Simulation summary

* wurtzite zinc sulfide (#186), started as wurtzite: PBEsol Voigt–Reuss–Hill shear modulus 33.78 GPa, Hill-averaged Young's modulus 88.66 GPa, E − E(R3m) 0.73 meV atom⁻¹ [expt.: shear modulus = 33.3 GPa (single crystal), Young's modulus = 87.3 GPa (single crystal)]